Computed values

Al3P2As (space group Imm2) / PET-OMAD-S+D3(BJ) (machine-learned potential) / Debye temperature from elastic wave velocities 445.8 K
ZnSnN2 (space group P21/c) / SevenNet-l3i5 (machine-learned potential) / Debye temperature from elastic wave velocities 386.9 K
Ga3PAs2 (space group Imm2) / PET-OMat-S (machine-learned potential) / Debye temperature from elastic wave velocities 342.7 K
ZnGeCl6 (space group R-3) / DFT (PBE) / Debye temperature from elastic wave velocities 245.6 K
InSn (space group P63/mmc) / r2SCAN meta-GGA / Debye temperature from elastic wave velocities 139.2 K
Cd2AsI (space group R-3m) / DFT-LDA / Debye temperature from elastic wave velocities 188.6 K
Heusler MnCo2Ga (space group Fm-3m) / r2SCAN meta-GGA / Debye temperature from elastic wave velocities 495.1 K; vs experiment: Debye temperature 360 K (L21 full Heusler, single crystal, calorimetric, specific heat)
Cu2InGaO4 (space group C2/m) / DFT (PBEsol) / Debye temperature from elastic wave velocities 398.6 K
SnSi7C8 (space group Pm) / PET-MAD-S 1.6 (machine-learned potential) / Debye temperature from elastic wave velocities 948.0 K
Ga2AlAs3 (space group I-4m2) / DFT (PBEsol) / Debye temperature from elastic wave velocities 346.0 K
Mg3ZnSe4 (space group R-3m) / DFT (PBEsol) / Debye temperature from elastic wave velocities 358.8 K
TiTaRuCu (space group P4mm) / DFT (PBEsol) / Debye temperature from elastic wave velocities 351.4 K
Sn7Ge3Si6 (space group Pm) / PET-MAD-S 1.6 (machine-learned potential) / Debye temperature from elastic wave velocities 277.7 K
bcc iron (space group Im-3m) / DFT (PBEsol) / Debye temperature from elastic wave velocities 528.1 K; vs experiment: Debye temperature 467 K (bulk Fe, approximate value)
Co (space group Fm-3m) / DFT (PBEsol) / Debye temperature from elastic wave velocities 537.6 K; vs experiment: Debye temperature 410 K (cubic)
ThWB4 (space group Cmmm) / DFT (PBEsol) / Debye temperature from elastic wave velocities 624.3 K
K3Br2I (space group P-6m2) / DFT (PBEsol) / Debye temperature from elastic wave velocities 147.6 K
ZnSiN2 (space group P3m1) / DFT (PBEsol) / Debye temperature from elastic wave velocities 670.8 K
bct Sn (space group I4/mmm) / WC / Debye temperature from elastic wave velocities 155.0 K; vs experiment: Sn (I41/amd): Debye temperature 200 K (calorimetric, limit T to 0 K)
ZrTaC2 (space group P4/mmm) / DFT (PBE) / Debye temperature from elastic wave velocities 642.8 K
FeSbI (space group Pmn21) / DFT (PBEsol) / Debye temperature from elastic wave velocities 331.2 K
AuAlS2 (space group P63/mmc) / DFT (PBE) / Debye temperature from elastic wave velocities 280.7 K
lonsdaleite (carbon) (space group P63/mmc) / DFT (PBE) / Debye temperature from elastic wave velocities 2224 K; vs experiment: C (diamond, Fd-3m): Debye temperature 1860 K (approximate)
HfZrN2 (space group P4/mmm) / DFT (PBE) / Debye temperature from elastic wave velocities 557.1 K
CuZnO2 (space group P3m1) / DFT (PBE) / Debye temperature from elastic wave velocities 351.9 K
Ge2CO6 (space group C2), with the lattice vectors of Si2CO6 / DFT (PBEsol) / Debye temperature from elastic wave velocities 430.6 K
WNbC2 (space group P4/mmm), with the lattice vectors of TaNbC2 / DFT (PBEsol) / Debye temperature from elastic wave velocities 598.1 K
indium arsenide (InAs) (space group Pmmn) / PET-OMat-S (machine-learned potential) / Debye temperature from elastic wave velocities 270.2 K; vs experiment: InAs (sphalerite, F-43m): Debye temperature 249 K (0 K)
LiPTeO6 (space group Imma) / DFT (PBEsol) / Debye temperature from elastic wave velocities 748.0 K
VTaC2 (space group P-6m2) / DFT (PBEsol) / Debye temperature from elastic wave velocities 573.5 K
TaCo3 (space group Pm-3m), with the lattice vectors of TaRu3 / DFT (PBE) / Debye temperature from elastic wave velocities 301.8 K
TaW (space group Pm-3m) / EAM (force field) / Debye temperature from elastic wave velocities 311.1 K